When SnGeSe2 (Pmc21) is calculated with rVV10, the maximum first-shell Se–neighbour separation r$_{max}$ is 2.872 Å.
When trigonal SnPt$_{3}$SSe$_{7}$ (#156) is calculated with PBE+D3(BJ), the V/N is 20.9 Å3/atom.
We ran DFT-PBE on 4H-SiC (started as P63mc (form 1)) (remark: doubtful: it includes the strain energy of another functional's geometry) and found that its energy relative to the R3m phase is -0.09 meV per atom.
We ran revPBE+D3(BJ) on RbLuS2 (R-3m) and found that its V/N is 25.5 Å3/atom. Measurements on it find a volume of 26.25 Å³/atom (293 K, diffraction).
When monoclinic TaWNbAsP$_{2}$ (#8) is calculated with DFT (LDA), the average distance from the Nb site to its 6 nearest neighbors is 2.506 Å.
When perovskite KZnF$_{3}$ (#221) (+2% uniaxial strain along [001], other dimensions held) is calculated with DFT-PBEsol, the mean nearest-neighbour (NN) spacing is 2.205 Å, the shortest F–X distance (X in the first shell) is 2.029 Å and the maximum first-shell F–neighbour separation r$_{max}$ is 2.070 Å.
When trigonal AgCuBr$_{2}$ (#156) is calculated with DFT-r2SCAN (remark: without LO-TO splitting), the highest-frequency Γ mode without LO–TO splitting is 169 cm⁻¹.
When TiPtNi2Si4 (Pm) (+0.75% uniaxial strain along [001]) is calculated with DFT-PBEsol, the maximum first-shell Ni–neighbour separation r$_{max}$ is 2.450 Å and the mean strain normal to the load axis is -0.350 %.
We ran DFT-PBE on rhombohedral Al$_{2}$O$_{3}$ (#148) (remark: without LO-TO splitting) and found that its highest-frequency Γ mode without LO–TO splitting is 713 cm⁻¹. As measured, Al2O3 (corundum, R-3c) has a highest zone-centre phonon of 751 cm⁻¹ (ceramic, Raman backscattering).
We ran DFT (LDA) on orthorhombic GaAlNP (#25) (remark: doubtful) and found that its mean density of states in a window of roughly ±0.2 eV centred on E$_{F}$ is 0.040 states/eV per atom.
When orthorhombic ordered Si$_{0.5}$Ge$_{0.5}$ (#25) (+3% biaxial strain in the (001) plane) is calculated with DFT-PBE, the V/N is 22.9 Å3/atom.
When monoclinic ordered Mg$_{0.5}$Cd$_{0.5}$CuO$_{2}$ (#6) (Pm order with 46% unlike pairs) is calculated with WC, the mean density of states in a window of roughly ±0.4 eV centred on E$_{F}$ is 0.632 states/eV per atom and the largest local spin magnetic moment μ$_{spin}$ is 0.005 μ_B.
We ran DFT (LDA) on orthorhombic WHfO$_{4}$ (#30) and found that its mean density of states in a window of roughly ±0.4 eV centred on E$_{F}$ is 0.572 states/eV per atom.
When trigonal Hf$_{2}$TiO$_{6}$ (#164) is calculated with DFT-PBEsol, the ΔE$_{f}$ is -3.27 eV/atom.
We ran DFT-PBEsol on monoclinic In$_{4}$Ga$_{3}$P$_{6}$As (#8) and found that its hole eff. mass (directional harmonic avg.) is 0.133 m_0.
When Ag (Im-3m) is calculated with DFT-r2SCAN (remark: doubtful), the mean density of states in a window of roughly ±0.2 eV centred on E$_{F}$ is 0.271 states/eV per atom.
We ran RPBE+SOC on tetragonal CuAl$_{3}$ (#123) and found that its mean density of states in a window of roughly ±0.2 eV centred on E$_{F}$ is 0.301 states/eV per atom and its mean Fermi speed is 10.99 10⁵ m/s.
We ran DFT-PBEsol on Ga5N2As3 (C2) (-3% biaxial strain in the (100) plane) and found that its maximum first-shell N–neighbour separation r$_{max}$ is 2.020 Å and its lattice strain Δd/d$_{0}$ of the (100) planes is 2.599 %.
We ran PET-OMat-S (machine-learned potential) on dhcp Mg (#194) (started as P63/mmc) and found that its C$_{44}$ is 14.58 GPa, its VRH Poisson's ratio is 0.262, its longitudinal sound velocity v$_{l}$ (polycrystalline) is 5.393 km/s, its shear sound speed (polycrystalline) is 3.063 km/s and its θ$_{D}$ from the mean sound velocity is 357.7 K. In experiments on Mg (hcp, P63/mmc), the Poisson's ratio is 0.28. In experiments on Mg (hexagonal, P63/mmc), the Debye temperature is 330 K. In experiments on Mg (phase not stated), the longitudinal speed of sound is 5.77 km/s (polycrystal, drawn and annealed) and the transverse speed of sound is 3.05 km/s (polycrystal, drawn and annealed).
When B2 PdCu is calculated with r2SCAN+rVV10, the V/N is 13.1 Å3/atom. When PdCu (Pm-3m) is measured, the volume is 13.34 Å³/atom (diffraction).
We ran DFT-PBEsol on orthorhombic Ga$_{2}$BP$_{3}$ (#44) (remark: without LO-TO splitting) and found that its highest-frequency Γ mode without LO–TO splitting is 696 cm⁻¹.
When orthorhombic ordered In$_{0.5}$Ga$_{0.5}$As$_{0.5}$Sb$_{0.5}$ (#25) (-0.75% biaxial strain in the (010) plane) is calculated with PET-OMat-S (machine-learned potential), the strain energy per atom is 1.038 meV per atom and the average in-plane stress (tensile positive) is -0.741 GPa.
We ran Stillinger-Weber (force field) on trigonal ordered HgS$_{0.5}$Se$_{0.5}$ (#156) (-2.25% biaxial strain in the (0001) plane) and found that its lowest ω$_{opt}$(Γ) (< 0 if imaginary) is 49.77 cm⁻¹.
When tetragonal Sc$_{2}$Pd$_{3}$Al$_{3}$ (#115) is calculated with MACE-MPA-0 (machine-learned potential), the C$_{44}$ is 43.36 GPa.